DFT results

With DFT (PBEsol), we obtain for Hf$_2$CN (R$\bar{3}$m, #166) (+1.5% uniaxial strain along [0001], other dimensions held) a N(E) within ~0.2 eV of E$_F$ of 0.233 states/eV per atom, a strain energy of 3.992 meV/atom and an applied uniaxial stress (σ > 0 for tension) of 7.292 GPa.
Calculations on TaNbC (P3m1) (P3m1 order with 40% unlike pairs) with DFT (PBEsol) yield a N(E) within ~0.4 eV of E$_F$ of 0.381 states/eV per atom.
Calculations on SnSi$_2$ (Imma, #74) (at 3 GPa) with PET-OMat-S (machine-learned potential) yield a mean atomic volume of 23.7 Å^3/atom.
Calculations on TaVO$_5$ (P2/m, #10) with DFT (PBEsol) yield a mean atomic volume of 11.3 Å^3/atom. When TaVO5 (Pnma) is measured, the volume is 16.19 Å³/atom (diffraction).
Calculations on CoNi$_3$Si$_8$ (R$\bar{3}$m, #166) with DFT (PBEsol) yield a N(E) within ~0.4 eV of E$_F$ of 0.228 states/eV per atom.
Calculations on Sn$_3$Ge$_5$ (P3m1, #156) with DFT (PBE) yield a mean atomic volume of 28.4 Å^3/atom.
Calculations on Cu$_3$PS$_4$ (Pm, #6) (+1.6% biaxial strain in the (001) plane) with DFT-LDA yield a N(E) within ~0.2 eV of E$_F$ of 0.379 states/eV per atom, a strain energy of 4.890 meV/atom and an average in-plane stress (tensile positive) of 2.865 GPa.
Calculations on V$_4$FeS$_8$ (F$\bar{4}$3m, #216) with SCAN yield a N(E) within ~0.4 eV of E$_F$ of 0.599 states/eV per atom, a spin polarization P close to the Fermi level of 6.86 % and a maximum site-projected spin moment of 3.432 μB.
Calculations on CuHgSBr (Pmma, #51) (+1% biaxial strain in the (100) plane) with DFT (PBE) yield a lattice parameter along the a axis of 9.996 angstrom, a lattice parameter b of 4.175 angstrom, a c of 9.731 angstrom, a ρ$_{calc}$ of 6.152 g/cm3, a ⟨d$_{NN}$⟩ of 2.417 angstrom and a minimum distance from Cu to its nearest neighbors of 2.289 angstrom. When CuHgSBr (Pmma) is measured, a = 10.009, b = 4.138, c = 9.184 Å (diffraction, on the paper's own axes). When unstrained CuHgSBr (orthorhombic) is measured, the density is 6.62 g/cm³ (203 K, calculated from X-ray cell).
With rSCAN, we obtain for ZrTiVN$_3$ (P3m1, #156) a N(E) within ~0.2 eV of E$_F$ of 0.483 states/eV per atom.
With DFT (PBE), we obtain for Mo$_3$Fe$_3$AlGe (Pm, #6) (+0.8% biaxial strain in the (010) plane) a lattice parameter along the a axis of 5.408 angstrom, a lattice parameter b of 4.384 angstrom, a c of 5.460 angstrom, a ρ$_{calc}$ of 8.173 g/cm3, a ⟨d$_{NN}$⟩ of 2.601 angstrom and a minimum distance from Fe to its nearest neighbors of 2.541 angstrom.
With DFT (PBEsol), we obtain for an ultrathin sheet of SnGeSe$_4$ an IP of 5.74 eV.
Calculations on NaAg4Br5 (C2/m) (+1.6% biaxial strain in the (001) plane) with GFN1-xTB (tight binding) yield a mean atomic volume of 24.9 Å^3/atom.
Calculations on a sheet of Bi2S3 (-2% biaxial strain in its plane) with HSE06 hybrid DFT yield an IP of 6.32 eV.
With DFT-LDA, we obtain for MgSe2 (I4/mmm) a mean atomic volume of 20.6 Å^3/atom.
With r2SCAN meta-GGA, we obtain for Pt$_2$CdZn (P4/mmm, #123) (remark: without LO-TO splitting) an ω$_{max}$(Γ) of 209 cm^-1.
Calculations on AlNbO$_4$ (I$\bar{4}$m2, #119) with DFT (PBEsol) yield a lowest Γ-point phonon frequency excluding acoustic modes (imaginary reported as negative) of 171.0 cm^-1.
Calculations on Ge3SiO8 (R-3) (+1.6% uniaxial strain along [1-100]) with PBE+D3 yield a m$_h$* (harmonic average over directions) of 0.763 m_e.
Calculations on W$_2$MoO$_9$ (P4/mmm, #123) (at 1.5 GPa) with MACE-MPA-0 (machine-learned potential) yield a mean atomic volume of 14.2 Å^3/atom.
Calculations on HfV$_3$O$_8$ (C2/m, #12) with DFT (PBEsol) yield a mean atomic volume of 10.5 Å^3/atom.
With DFT (PBEsol), we obtain for SiGe (Pm, #6) (-3% uniaxial strain along [001]) a strain energy of 8.619 meV/atom and an applied uniaxial stress (σ > 0 for tension) of -4.208 GPa.
Calculations on Sr$_2$ZrRuO$_6$ (C2/m, #12) (+1.5% uniaxial strain along [100]) with DFT (PBEsol) yield a lattice parameter along the a axis of 9.916 angstrom, a lattice parameter b of 5.625 angstrom, a c of 5.710 angstrom, a ρ$_{calc}$ of 5.982 g/cm3, a ⟨d$_{NN}$⟩ of 2.098 angstrom and a minimum distance from Ru to its nearest neighbors of 1.974 angstrom.
With DFT (PBEsol), we obtain for WMoO$_6$ (P2$_1$, #4) (+2.4% biaxial strain in the (001) plane) (remark: without LO-TO splitting) an ω$_{max}$(Γ) of 1014 cm^-1.
Calculations on In$_2$NAs (R3m, #160) with DFT (PBE) yield a computed bandgap energy of 0.00 eV.
Calculations on Mo$_2$S$_3$Se (P3m1, #156) with rVV10 yield a m$_e$* of 0.68 m_e.
Calculations on Sc$_2$AlN$_3$ (P$\bar{3}$m1, #164) (+2% uniaxial strain along [11-20]) with PET-MAD-S 1.6 (machine-learned potential) yield a strain energy of 4.782 meV/atom and an applied uniaxial stress (σ > 0 for tension) of 7.328 GPa.
Calculations on InScNP (P3m1, #156) (+2.25% biaxial strain in the (0001) plane) with GW (G₀W₀@PBE) yield a computed bandgap energy of 2.09 eV.
Calculations on Co$_2$ZrSi$_2$ (I4/mmm, #139) (-2% biaxial strain in the (110) plane) with DFT (PBE) yield a lattice parameter along the a axis of 3.729 angstrom, a c of 9.481 angstrom, a ρ$_{calc}$ of 6.685 g/cm3, a ⟨d$_{NN}$⟩ of 2.347 angstrom, a minimum distance from Co to its nearest neighbors of 2.224 angstrom and a longest Co–X distance (X = first-shell neighbor) of 2.224 angstrom.
Calculations on NaLiMn$_2$F$_7$ (Imm2, #44) with PBE+U yield a lattice parameter along the a axis of 7.493 angstrom, a lattice parameter b of 10.63 angstrom and a c of 7.794 angstrom.
Calculations on Sr2TiSnO6 (I4/m) with DFT (PBEsol) yield a computed direct band gap of 3.090 eV.
With DFT (PBE), we obtain for Sn$_3$Si$_3$C$_4$Ge$_2$ (Cm, #8) (+1% biaxial strain in the (001) plane) a N(E) within ~0.4 eV of E$_F$ of 0.120 states/eV per atom.
Calculations on CeAgCuGe$_2$ (I$\bar{4}$m2, #119) (+1% biaxial strain in the (001) plane) with DFT (PBE) (remark: doubtful) yield a N(E) within ~0.2 eV of E$_F$ of 1.576 states/eV per atom and a spin polarization P close to the Fermi level of 78.24 %.